DFT results

[DFT (PBEsol)] CaHf15Si16 in Cm: volume = 16.9 Å³/atom
[HSE06 hybrid DFT] orthorhombic lanthanum indium oxide: volume = 14.0 Å³/atom; vs experiment: volume = 13.97 Å³/atom (295 K, diffraction)
[r2SCAN+rVV10] PdSbAs in P213: volume = 20.4 Å³/atom
[r2SCAN meta-GGA] Sc2OsPb in P4/mmm: volume = 20.8 Å³/atom
[r2SCAN meta-GGA] Zn3In2O6 in P1: volume = 12.6 Å³/atom
[HSE06 hybrid DFT] SnGe4O9 in C2: volume = 12.9 Å³/atom
[r2SCAN meta-GGA] Ba2BeN2 in I4/mmm: volume = 20.4 Å³/atom
[r2SCAN meta-GGA] double perovskite LiSm2IrO6: volume = 11.7 Å³/atom; vs experiment: volume = 11.79 Å³/atom (diffraction)